Simulation summary

compound  space group  theory  result  measured
rock-salt strontium oxide  Fm-3m  r2SCAN  dE_g/dP -3.8 meV/GPa; calculated derivative of the band gap with respect to ln V 0.36 eV; calculated dE_g^dir/d ln V 1.07 eV; bulk modulus −V(∂P/∂V) 93.7 GPa  bulk modulus = 91.2 GPa
monoclinic KO4Rb  C2/m  r2SCAN  energy above the hull (EAH) 1 meV/atom; cohesive energy (E_coh) 3.10 eV per atom; density ρ 2.87 g/cm^3  -
monoclinic CeK2S6U2  C2/m  r²SCAN+rVV10  formation energy per atom -1.91 eV per atom  -
monoclinic O5Rb5Sb  C2  r2SCAN  per-atom electron population of the occupied O(2p) states 5.2; centroid of the occupied O 2p PDOS (E_VBM = 0) -1.43 eV  -
orthorhombic HfNi10Sr  Pmmm  r2SCAN  DOS(EF) (with SOC) 0.77 per eV per atom  -
orthorhombic In3Ir2TiZr2  Amm2  r2SCAN  nearest-neighbour Ti–Ir distance 2.69 Å; nearest-neighbour Zr–Ir distance 2.78 Å; nearest-neighbour Ir–In distance 2.88 Å  -
Sr2IrPtZn6  Fm-3m  r2SCAN  highest NQR transition frequency for Zn 13.1 MHz  -
RbMgAuTe2  Cmme  r²SCAN+rVV10  splitting of the top two valence bands 0.00 eV  -
rhombohedral AuBBa2Pd6  R-3m  r2SCAN  per-atom electron population of the occupied Ba(5p) states 6.0; mean energy of the filled barium 5p states measured from the Fermi level -13.46 eV; per-atom electron population of the occupied Pd(4d) states 9.4; mean energy of the filled palladium 4d states measured from the Fermi level -2.72 eV; per-atom electron population of the occupied Au(5d) states 9.7; mean energy of the filled gold 5d states measured from the Fermi level -4.39 eV  -
cubic F6GaIn3  Fm-3m  r2SCAN  V/N 17.6 Å^3/atom  -
orthorhombic Cu4YZr  Pmmm  r2SCAN  V/N 16.5 Å^3/atom  -
tetragonal Ba2CuO6Te  I4/mmm  r2SCAN  electron density-of-states effective mass 5.7 m_0; conduction-band effective DOS at 300 K 3.4e+20 cm⁻³; energy difference from the first conduction band to the next with the same spin 1.86 eV; mh* 1.6 m_0; hole DOS effective mass 1.7 m_0; effective density of states in the valence band at 300 K 5.5e+19 cm⁻³  -
monoclinic EuPRbSe4  P21/m  r²SCAN+rVV10 shifted to the HSE06 gap  n(589 nm) at 10° from the b axis 2.09; n at 589 nm along the indicatrix axis 10° from the crystallographic c axis 2.13; refractive index (589 nm, nearly ⊥ bc plane) 2.28  -
Li2PbRuF8  C2/m  r2SCAN  energy above the hull (EAH) 71 meV/atom; cohesive energy (E_coh) 4.11 eV per atom; density ρ 4.90 g/cm^3; energy of formation including the spin-orbit interaction -2.467 eV per atom  -
hexagonal Ho6MnTe2  P-62m  r²SCAN+rVV10  resistivity–mean free path product along the worst axis 65.1 ×10⁻¹⁶ Ω m²; transport spin polarization -22 %  -
tetragonal AlGaTi4  P4/mmm  r2SCAN  reflectivity at 450 nm 54 %; reflectivity at 550 nm 54 %; reflectivity at 633 nm 58 %; reflectivity at 650 nm 59 %  -
TaRuB  Pbam  r2SCAN  formation energy per atom -0.69 eV per atom  -
hexagonal CuSnZr  P63/mmc  r2SCAN  density of states at the Fermi level 0.33 per eV per atom  -
AgCrF6  P-1  r²SCAN+U  electron effective mass at 42° from the a axis 2.8 m_0; effective mass of electrons (22° from the normal to the a–c plane) 8.2 m_0; me* at 42° from the (100) plane normal 24 m_0  -
orthorhombic Dy2Rh3Si5  Ibam  r2SCAN  absorption cross section per unit volume of a small sphere in water from 400 to 700 nm 15 μm²/μm³; absorption cross section per unit volume of a small sphere in water from 700 to 1350 nm 7.1 μm²/μm³  -
triclinic C10H9Cl2NO3  P-1  HSE06  calculated energy gap 3.10 eV  -
trigonal HfLaO6Sb  P-31c  r2SCAN  r2SCAN band gap without spin-orbit coupling 4.36 eV  -
monoclinic Cl2Cs2I4Re  C2/m  r²SCAN+rVV10  effective mass of holes along c* 0.64 m_0; hole mass along the b-axis 0.67 m_0; mh* (∥ a) 10 m_0  -
monoclinic Li2Se3Sn  Cc  r²SCAN+rVV10  dE_g/dP 56.3 meV/GPa; calculated derivative of the band gap with respect to ln V -1.68 eV; calculated dE_g^dir/d ln V -1.68 eV; bulk modulus −V(∂P/∂V) 29.8 GPa  -